DFT results

Formula & Space group & Case & Method & Remark & Result & measured \\
\hline
InFe$_{2}$Ti & P4/mmm, tetragonal & parallel spin alignment & GGA-PBEsol & - & DOS within ~0.4 eV of E$_{F}$ 1.075 states/eV per atom; spin polarization P close to the Fermi level -43.57 %; largest on-site spin moment 0.508 Bohr magnetons & - \\
VSiC$_{2}$ & P3m1, trigonal & [11$\bar{2}$0] axis strained uniaxially by +1% & HSE & - & DOS within ~0.4 eV of E$_{F}$ 0.219 states/eV per atom & - \\
Mn$_{2}$BaGe$_{2}$ & I4/mmm, tetragonal & moments aligned ferromagnetically & PBEsol+SOC & - & DOS within ~0.4 eV of E$_{F}$ 0.660 states/eV per atom; largest on-site spin moment 2.283 Bohr magnetons; largest orbital moment magnitude on any atom 0.019 Bohr magnetons & Mn2BaGe2 (I4/mmm): ordered moment = 3.6 μB (for Mn, 2 K, neutron diffraction) \\
Al$_{7}$NiRh$_{2}$Ru$_{4}$ & C2/m, monoclinic & external pressure of 12 GPa & SOGGA & - & DOS within ~0.4 eV of E$_{F}$ 0.316 states/eV per atom & - \\
CuPt$_{12}$Fe$_{3}$ & P4/mmm, tetragonal & - & r²SCAN & not the ground state & DOS within ~0.4 eV of E$_{F}$ 0.758 states/eV per atom; spin polarization P close to the Fermi level -14.39 %; G$_{H}$ 88.83 GPa; polycrystalline Young's modulus (Hill) 237.9 GPa; elastic stiffness coefficient c$_{11}$ 334.7 GPa; elastic stiffness coefficient c$_{12}$ 198.7 GPa & - \\
SnPt3Te8 & P2/m & -1.5% biaxial strain in the (010) plane & r²SCAN & - & DOS within ~0.4 eV of E$_{F}$ 0.319 states/eV per atom; energy relative to the unstrained structure 3.337 meV per atom; ⟨σ$_{∥}$⟩ (tension positive) -1.285 GPa & - \\
Al$_{8}$Cu$_{4}$Np & I4/mmm, tetragonal & - & r²SCAN & - & DOS within ~0.4 eV of E$_{F}$ 0.410 states/eV per atom; spin polarization P close to the Fermi level 44.10 %; largest on-site spin moment 3.753 Bohr magnetons & - \\
Co$_{2}$ScC & P6$_{2}$22, hexagonal & external pressure of 2.5 GPa & r²SCAN & - & DOS within ~0.4 eV of E$_{F}$ 0.809 states/eV per atom & - \\
Co$_{8}$Ru$_{4}$W$_{2}$MoNb & I4mm, tetragonal & - & GGA-PBEsol & - & DOS within ~0.4 eV of E$_{F}$ 0.895 states/eV per atom & - \\
Sn$_{4}$Rh & P3$_{1}$21, trigonal & external pressure of 1.5 GPa & HISS & - & DOS within ~0.4 eV of E$_{F}$ 0.227 states/eV per atom & - \\
In$_{4}$Al$_{2}$N$_{3}$As$_{3}$ & Amm2, orthorhombic & - & LAK & - & DOS within ~0.4 eV of E$_{F}$ 0.096 states/eV per atom & - \\
Al$_{12}$Rh$_{3}$Ir & Imm2, orthorhombic & +1.8% shear, axes [100] and [001] & SCAN & - & DOS within ~0.4 eV of E$_{F}$ 0.215 states/eV per atom & - \\